DFT results

Task: estimate the HISS+SOC result for ordered Cs2Te0.5Se0.5 in P4/mmm, No. 123.
Answer: calculated smallest direct gap 2.702 eV, shear modulus (Hill average) 4.99 GPa, Young's modulus (Hill average) 13.18 GPa, elastic constant C11 18.45 GPa, elastic constant C12 9.63 GPa and elastic constant C13 8.19 GPa

Task: estimate the hybrid DFT (HSE06) result for BiIrP in P2_1/c, No. 14.
Answer: calculated band gap 0.53 eV

Q: What does DFT (PBEsol) give for Ga3Al2As4Sb in R3m (remark: without LO-TO splitting)?
A: The highest zone-center phonon frequency is 363 cm-1.

Task: estimate the SevenNet-0 (machine-learned potential) result for ZnSiO3 in Ibam.
Answer: volume 14.4 Å³/atom
Measurements on ZnSiO3 (C2/c) find a volume of 11.05 Å³/atom (diffraction).